First-principles data

[r2SCAN] He₂MnMoF₆ (Fm-3m, cubic): largest atomic moment = 4.17 μB, magnetisation = 0.26 T, lead of parallel spins over the best other order = -12.7 meV per magnetic atom
[r2SCAN+D4] C₂H₄O₂Se (P-1, triclinic): calculated least direct gap = 3.70 eV
[r2SCAN] K₂CrOsO₆ (potassium chromium osmium oxide) (Fm-3m, cubic): largest atomic moment = 2.10 μB, magnetisation = 0.20 T, size of the spin polarisation at Fermi level = 100 %, lead of parallel spins over the best other order = 81 meV per magnetic atom
[r2SCAN+rVV10] Tl2CN2 (C2/m): density = 7.12 g/cm³, energy above competing phases = 97 meV/atom, cohesive energy = 4.32 eV/atom
[PBE0] Tl2SbF5 (Cm): energy of formation = -2.12 eV/atom
[the learned potential PET-MAD, at its own relaxed structure and not DFT's] Rh₅Pt₂As₂ (rhodium platinum arsenide) (Cmcm, orthorhombic): volume, as a learned potential alone relaxes it = 15.21 Å³ per atom, formation energy, as a learned potential alone relaxes it = -0.287 eV per atom, energy above rivals, as a learned potential alone relaxes it = 68 meV per atom
[r2SCAN] Mn₄TaS₈ (manganese tantalum sulfide) (C2/m, monoclinic) (remark: the magnetic order is undecided): largest atomic moment = 4.33 μB, magnetisation = 0.05 T, size of the spin polarisation at Fermi level = 46 %, lead of parallel spins over the best other order = -22 meV per magnetic atom
[r2SCAN] Hf3WPt4In2 (Cmmm): volume = 18.5 Å³/atom
[r2SCAN] SrHfF4 (I4/mcm): net moment = 0.01 μB/atom
[r2SCAN] Cs₂RbBiF₆ (cesium rubidium bismuth fluoride) (P2₁/c, monoclinic): energy of formation = -2.84 eV/atom
[r2SCAN+U+rVV10] Mn2Ge3O8 (P63/mmc): energy of formation = -1.91 eV/atom
[r2SCAN+rVV10] Hf₈B₃Te₆ (R-3m, rhombohedral): volume = 20.8 Å³/atom
[a fit to the RPA's screening (on r2SCAN's bands)] Na2LiAlH6 (Fm-3m): inverse range of the screening = 1.17 Å⁻¹
[HSEsol] RbScSe₂ (rubidium scandium selenide) (R-3m, rhombohedral): energy of formation = -1.82 eV/atom
[r2SCAN] AgAsO₃ (C2/m, monoclinic): density = 6.04 g/cm³, cohesive energy = 3.81 eV/atom
[r2SCAN] Zn₂LiBO₄ (Pmn2₁, orthorhombic): density = 4.65 g/cm³, energy above competing phases = 13 meV/atom, cohesive energy = 4.85 eV/atom
[HSE06] Mg₃BN₃ (P4/mmm, tetragonal): calculated band gap = 1.26 eV
[r2SCAN+rVV10] PbCdPo₂ (P3m1, trigonal): shear modulus = 10 GPa, Young's modulus = 28 GPa
[r2SCAN] KAsO2 (Pbcm): density = 3.37 g/cm³, energy above competing phases = -50 meV/atom, cohesive energy = 4.02 eV/atom
[r2SCAN+rVV10] CsZnAuSe2 (Cmme): volume = 28.2 Å³/atom
[r2SCAN] Bi₂Si₂O₇ (P2₁/m, monoclinic): calculated least direct gap = 3.69 eV
[PBE] LuPd3 (Pm-3m): shear modulus = 52 GPa, Young's modulus = 138 GPa
[HSE06+D3] Pb3Hf2O7 (I4/mmm): net moment = 0.00 μB/atom
[r2SCAN+rVV10] CsInBr2 (Amm2): net moment = 0.00 μB/atom
[G0W0 from r2SCAN] K₂HfCl₆ (potassium hafnium chloride) (R-3, rhombohedral): calculated excess of the least direct gap over the band gap by G0W0, before the exciton = 0.00 eV
[an optimally tuned hybrid (PBE-based)] ScHf3N5 (Cm): tuned share of exact exchange at short range = 16.5 %, spread of the Wannier function that it's tuned on = 1.86 Å²
[r2SCAN+rVV10] Bi₂Mn₂Se₅ (bismuth manganese selenide) (P-3m1, trigonal): density = 6.85 g/cm³, energy above competing phases = 27 meV/atom, cohesive energy = 3.47 eV/atom
[PBE] Na4WO5 (C2/m): volume = 12.4 Å³/atom
[r2SCAN] BaRuO₃ (barium ruthenium oxide) (P6₃/mmc, hexagonal): calculated band gap = 0.28 eV
[r2SCAN+rVV10] K₂PdAs₂ (potassium palladium arsenide) (Cmcm, orthorhombic): density = 4.05 g/cm³, energy above competing phases = -69 meV/atom, cohesive energy = 3.09 eV/atom
[the Hubbard-I limit (on PBEsol, with multiplets scaled to measurement)] Tm-Mg-Tl compound TmMg₅Tl₃ (Amm2, orthorhombic): f ion's valence in the Hubbard-I limit = 3, energy to bring an electron from the filled bands into the f shell, in the Hubbard-I limit = 1.0 eV
[r2SCAN] BaLu₂PtO₅ (barium lutetium platinum oxide) (P4/mbm, tetragonal): density = 10.44 g/cm³, energy above competing phases = 47 meV/atom, cohesive energy = 6.31 eV/atom